At the rSCAN level, spinel TiS2 shows an E_f of -1.49 eV per atom. When TiS2 (P-3m1) is measured, the formation enthalpy is -407 kJ/mol, or -1.406 eV/atom (powder, thermochemical tables of Kubaschewski et al.).
According to r²SCAN, Ac2SeH4 in R-3m, rhombohedral has an E_f of -1.16 eV per atom.
According to MS1, Hg2Zn5S7 in R3m, rhombohedral (remark: doubtful: it includes the strain energy of another functional's geometry) has an E_f of -0.57 eV per atom.
At the HSE level, Ca5CrSe6 in C2/m, monoclinic shows an E_f of -1.94 eV per atom.
At the MS-B86bl level, Pb3CdS4 in P4/mmm, tetragonal shows an E_f of -0.40 eV per atom.
According to BEEF-vdW, Ti4Co2LiIn4 in P2/m has an E_f of -0.20 eV per atom.
At the r²SCAN level, LaRhSiP in P4/nmm, tetragonal shows an E_f of -1.31 eV per atom.
According to r²SCAN, Fe2Mn in Cmcm, orthorhombic has an E_f of 0.65 eV per atom.
According to optPBE-vdW, Co2Cu2Ni in P-1, triclinic (P-1 atomic arrangement with 50% mixed pairs) (remark: doubtful: it includes the strain energy of another functional's geometry) has an E_f of 0.13 eV per atom.
At the r²SCAN level, HfPd2Cu in I4/mmm, tetragonal shows an E_f of -0.66 eV per atom.
At the MACE-MPA-0+D3(BJ) (machine-learned potential) level, InGaTe2 in P3m1, trigonal shows an E_f of -0.30 eV per atom.
According to SCAN+rVV10, Sc5AsTe4 in Immm, orthorhombic has an E_f of -1.30 eV per atom.
At the GGA-PBEsol level, Ga4GeSb2Se in I-42m, tetragonal shows an E_f of -0.17 eV per atom.
At the DFT-LDA level, Pu2InSi in P4/mmm, tetragonal (remark: not the ground state) shows an E_f of -0.30 eV per atom.
According to WC, Ag2Zn5Al in I4/mmm (started as I4/mmm) (remark: doubtful: it includes the strain energy of another functional's geometry) has an E_f of -0.04 eV per atom.
At the DFT-LDA level, CaHfPb2O6 in F-43m, cubic (remark: doubtful: it includes the strain energy of another functional's geometry) shows an E_f of -2.31 eV per atom.
At the GGA-PBEsol level, IrNi3Pt6Al2 in P3m1, trigonal shows an E_f of -0.23 eV per atom.
According to PET-OMat-S (machine-learned potential), PbMg2S3 in P3m1, trigonal has an E_f of -1.03 eV per atom.
According to GGA-PBEsol, SnHg3Se4 in I-42m, tetragonal has an E_f of -0.16 eV per atom.
At the HSE level, Ta2Re7 in P-3m1, trigonal (remark: doubtful: it includes the strain energy of another functional's geometry) shows an E_f of -0.06 eV per atom.
According to HSE, Pb3Nb2O8 in R-3m, rhombohedral has an E_f of -1.99 eV per atom.
According to MACE-MPA-0 (machine-learned potential), Pb2Ge3C in P3m1 has an E_f of 0.55 eV per atom.
According to PET-OMat-S (machine-learned potential), Ta2CoSi2 in P4/mbm, tetragonal has an E_f of -0.50 eV per atom.
At the r²SCAN level, W3Nb3Pt2 in Pmm2, orthorhombic shows an E_f of -0.21 eV per atom.
According to RPA@r2SCAN, Mo3GaC2 in P6_3/mmc, hexagonal has an E_f of -0.05 eV per atom.
According to GGA-PBEsol, Sr2SnBr8 in C2/m, monoclinic has an E_f of -1.56 eV per atom.
At the PET-OMat-S (machine-learned potential) level, PtAl5 in P-3m1, trigonal shows an E_f of -0.26 eV per atom.
According to HSE, W2Zr2S5Se3 in P3m1 (remark: doubtful: it includes the strain energy of another functional's geometry) has an E_f of -0.94 eV per atom.
According to TM, MoWIr4In2 in P4/mmm, tetragonal (remark: doubtful: it includes the strain energy of another functional's geometry) has an E_f of -0.24 eV per atom.
According to HSE, CaFeIrGe2 in I-4m2, tetragonal (remark: doubtful: it includes the strain energy of another functional's geometry) has an E_f of -0.44 eV per atom.
According to GGA-PBEsol, Ba2CaNAs in P4/mmm, tetragonal has an E_f of -0.86 eV per atom.
At the GGA-PBEsol level, cubic spinel ZnGa2O4 shows an E_f of -1.89 eV per atom.